crystal & space group & system & functional & remark & result & lab value \\
\hline
cubic diamond (C) & - & - & r²SCAN-L & the same as without the splitting, since it has no polar mode & NAC-corrected ω$_{max}$ at Γ 1296 1/cm & zone-centre LO phonon = 1332 cm⁻¹ (diamond) \\
tetragonal BaO$_{2}$ & - & - & DFT (LDA) & - & formation energy -2.25 eV per atom & formation enthalpy = -151.9 kcal/mol (single crystal, 298 K) \\
tetragonal TlInSe2 & I4/mcm & on the r2SCAN+rVV10 structure & G₀W₀@r²SCAN & - & calculated smallest direct band-gap energy E$_{g}$,dir 1.58 eV & smallest direct gap = 1.36 eV (TlSe type, single crystal, forbidden direct transition, extrapolated to zero pressure, optical absorption) \\
ErPdBi & F-43m & - & r²SCAN+rVV10 & - & elastic modulus C$_{33}$ 149 GPa; elastic modulus C$_{44}$ 47.1 GPa; elastic modulus C$_{66}$ 47.1 GPa & - \\
TiMn2 & P63/mmc & - & LAK & - & cell volume per atom 15.7 Å^3/atom & volume = 13.38 Å³/atom (diffraction) \\
hexagonal GaTi$_{2}$N & P6$_{3}$/mmc & - & HSEsol & - & formation energy -1.39 eV per atom & - \\
monoclinic NbInO$_{4}$ & - & - & HSE06+D3 & - & elastic modulus C$_{33}$ 310 GPa; elastic modulus C$_{44}$ 74.0 GPa; elastic modulus C$_{66}$ 66.3 GPa & - \\
perovskite ZrBaS$_{3}$ & Pnma & - & DFT-PBE & - & low-frequency dielectric constant 87.6 & static permittivity = 80 (distorted perovskite (GdFeO3 type), single crystal, impedance spectroscopy) \\
NaV2O5 & Pmmn & - & DFT-HSE06 & in its own antiferromagnetic order & net magnetic moment μ 0.00 μ_B/atom & - \\
scheelite-type WEuO$_{4}$ & - & - & RPBE & - & net magnetic moment μ 1.17 μ_B/atom & - \\
livingstonite HgSb$_{4}$S$_{8}$ & - & - & vdW-DF2 & - & formation energy -0.26 eV per atom & - \\
orthorhombic MgCaSi & Pnma & - & MS2 & - & formation energy -0.45 eV per atom & - \\